- wurtzite boron phosphide: PBEsol mean atomic volume 11.5 Å^3/atom; vs measured: BP (F-43m): volume 11.77 Å³/atom (diffraction)
- In3Sn (space group Cm): PBEsol mean atomic volume 28.8 Å^3/atom
- LiNbO3-type zinc metastannate: r2SCAN mean atomic volume 11.3 Å^3/atom
- Si2CGe (space group Pmn2_1): PBEsol mean atomic volume 14.7 Å^3/atom
- Au2Ti (space group I4/mmm): MACE-MPA-0 (machine-learned potential) mean atomic volume 17.2 Å^3/atom; vs measured: volume 16.74 Å³/atom (diffraction)
- WMo2S3Se3 (space group Cm): r2SCAN+D3(BJ) mean atomic volume 19.3 Å^3/atom
- Ni3Sn4 (space group C2/m): PET-OMat-S (machine-learned potential) mean atomic volume 18.2 Å^3/atom; vs measured: volume 17.86 Å³/atom (diffraction)
- B1 magnesium oxide: PBE+D3(BJ) mean atomic volume 9.3 Å^3/atom; vs measured: volume 9.35 Å³/atom (300 K, diffraction)
- W14TaMo (space group I-42m): GFN1-xTB (tight binding) mean atomic volume 17.5 Å^3/atom
- alpha-cristobalite-like carbon dioxide: PET-OMat-S (machine-learned potential) mean atomic volume 7.8 Å^3/atom; vs measured: CO2 (Pa-3): volume 14.82 Å³/atom (150 K, diffraction)
- Sb2Te3 (space group C2/m): LDA mean atomic volume 31.9 Å^3/atom; vs measured: Sb2Te3 (R-3m): volume 31.97 Å³/atom (302 K, diffraction)
- ordered ScGa0.5Al0.5O3 (space group R3): PBE mean atomic volume 10.6 Å^3/atom
- HfIn2SiO7 (space group Cm): MACE-MPA-0+D3(BJ) (machine-learned potential) mean atomic volume 13.8 Å^3/atom
- ZnCd2S2Te (space group P1): PBEsol mean atomic volume 25.6 Å^3/atom
- SnPbS2 (space group R-3m): PBE mean atomic volume 26.0 Å^3/atom
- Cd3Nb2P4 (space group P-43m): PET-OMAD-S (machine-learned potential) mean atomic volume 21.4 Å^3/atom
- CuCs3O (space group P6_3/mmc): MACE-MPA-0 (machine-learned potential) mean atomic volume 39.5 Å^3/atom
- Ni2Mn (space group I4/mmm): MEAM (force field) (remark: doubtful: it relaxed to a cell whose proportions differ from the given one's by over 8%) mean atomic volume 11.4 Å^3/atom
- ZnCdMgTe3 (space group P6_3mc): PBEsol mean atomic volume 31.8 Å^3/atom
- TaInSrBaO6 (space group I4/mmm): PBE mean atomic volume 14.6 Å^3/atom
- α-quartz silica (space group P3_221): PBEsol mean atomic volume 12.8 Å^3/atom; vs measured: volume 12.56 Å³/atom (diffraction)
- TlCu2Se2 (space group I4/mmm): r2SCAN mean atomic volume 21.3 Å^3/atom
- RuWO4 (space group Cmmm): PBEsol mean atomic volume 10.7 Å^3/atom
- Ti2CSi (space group P2_1/m): PET-OMAD-S (machine-learned potential) mean atomic volume 12.6 Å^3/atom
- NaTh3 (space group Pm-3m): r2SCAN+SOC mean atomic volume 32.1 Å^3/atom
- Sn3S2Se4 (space group C2/m): LDA mean atomic volume 23.7 Å^3/atom
- GeBiSbTe4 (space group R3m): rev-vdW-DF2 mean atomic volume 31.9 Å^3/atom
- Sn3SiGe3C (space group R3m): PBE mean atomic volume 23.9 Å^3/atom
- PtIrSi2 (space group Pmc2_1): PBE mean atomic volume 14.9 Å^3/atom
- Ti2NiCoO6 (space group R3): PET-OMat-S (machine-learned potential) (remark: not the ground state) mean atomic volume 10.5 Å^3/atom
- CdMg2ZnO4 (space group Pm): PBEsol mean atomic volume 12.9 Å^3/atom
- CsCrS2 (space group R-3m): PBEsol mean atomic volume 22.0 Å^3/atom